Computed values

According to r²SCAN+rVV10, CsNaAu (P-3m1, no. 164) has a volume of 44.9 Å³ per atom. According to DFT-r2SCAN, Al<sub>2</sub>SnO<sub>5</sub> (C2/c, no. 15) has a volume of 9.7 Å³ per atom. At the HSEsol level, barium polonide (F-43m, no. 216) shows a volume of 61.4 Å³ per atom. At the DFT-r2SCAN level, rhabdophane-type lanthanum phosphate shows a volume of 16.3 Å³ per atom. When LaPO4 (P21/c) is measured, the volume is 12.66 Å³/atom (diffraction). At the DFT-r2SCAN level, NaMg2Pt (Fm-3m) shows a volume of 18.0 Å³ per atom. At the r²SCAN+U+rVV10 level, NiMn<sub>2</sub>Cl<sub>6</sub> (P-1, no. 2) shows a volume of 21.1 Å³ per atom. At the r²SCAN+rVV10 level, KNb<sub>3</sub>O<sub>4</sub>N<sub>2</sub> (Cm, no. 8) (spin-unpolarized) shows a volume of 16.4 Å³ per atom. According to DFT-r2SCAN, UZrTa2N4 (P-3m1) has a volume of 11.8 Å³ per atom. At the DFT-r2SCAN level, arsenopyrite-type FeAsSe (spin-unpolarized) shows a volume of 15.7 Å³ per atom. At the r²SCAN+U level, CoFe<sub>5</sub>O<sub>8</sub> (P222<sub>1</sub>, no. 17) shows a volume of 10.7 Å³ per atom. At the DFT-r2SCAN level, LaRu<sub>2</sub>Si<sub>2</sub>N (I4/mmm, no. 139) shows a volume of 16.0 Å³ per atom. At the DFT-r2SCAN level, Th(SO<sub>4</sub>)(TeO<sub>3</sub>) (P2<sub>1</sub>/c, no. 14) shows a volume of 14.6 Å³ per atom. Experiment gives it a volume of 13.85 Å³/atom (100 K, diffraction). According to r²SCAN+rVV10, ThTe<sub>2</sub>I<sub>2</sub> (C2/m, no. 12) has a volume of 40.3 Å³ per atom. Experiment gives it a volume of 39.44 Å³/atom (diffraction). At the DFT-r2SCAN level, Li2Cu2HfS4 (R-3m) shows a volume of 16.9 Å³ per atom. At the DFT-r2SCAN level, Gd<sub>6</sub>CoSi<sub>3</sub> (Immm, no. 71) shows a volume of 24.2 Å³ per atom. According to DFT-PBE, CdCr2O5 (C2/c) has a volume of 12.0 Å³ per atom. At the DFT-r2SCAN level, Li2TiV2O5 (C2/m) shows a volume of 8.8 Å³ per atom. According to r²SCAN+rVV10, Mg<sub>3</sub>SbAs (P2<sub>1</sub>/m, no. 11) has a volume of 23.4 Å³ per atom. According to r²SCAN+U, Ba2TiReO6 (Fm-3m) has a volume of 13.0 Å³ per atom. At the DFT-PBE level, Rb<sub>2</sub>PtAs<sub>2</sub> (Cmcm, no. 63) shows a volume of 32.1 Å³ per atom. According to DFT-r2SCAN, Y2Re3Ru (Cmcm) has a volume of 18.4 Å³ per atom. At the DFT-r2SCAN level, ZrTiAg (I4mm, no. 107) shows a volume of 19.1 Å³ per atom. According to r²SCAN+rVV10, K<sub>4</sub>PtSe<sub>5</sub> (Pmm2, no. 25) has a volume of 27.4 Å³ per atom. According to r²SCAN+U, Ag<sub>3</sub>Ti<sub>2</sub>F<sub>14</sub> (P1, no. 1) has a volume of 19.2 Å³ per atom. At the HSEsol level, Rb2PdI4Br2 (No. 139) shows a volume of 36.1 Å³ per atom. According to DFT-HSE06, BaCu2SnS4 (P3121) has a volume of 23.4 Å³ per atom. At the DFT-r2SCAN level, UPt<sub>2</sub>Al<sub>2</sub> (Cmme, no. 67) shows a volume of 18.6 Å³ per atom. At the DFT-r2SCAN level, ScRu<sub>4</sub>Si<sub>3</sub> (P4/mmm, no. 123) shows a volume of 13.1 Å³ per atom. At the r²SCAN+rVV10 level, CaAgI3 (C2/m) shows a volume of 37.2 Å³ per atom. At the DFT-HSE06 level, LuBi2O4I (P4/mmm) shows a volume of 18.1 Å³ per atom. As measured, LuBi2O4I (P4/mmm) has a volume of 17.89 Å³/atom (diffraction). According to r²SCAN+rVV10, NaLiBe2As2 (P-3m1) has a volume of 16.9 Å³ per atom. According to DFT-PBE, europium thiosilicate (P2<sub>1</sub>, no. 4) has a volume of 24.1 Å³ per atom. When Eu2SiS4 (P21/m) is measured, the volume is 23.93 Å³/atom (100 K, diffraction).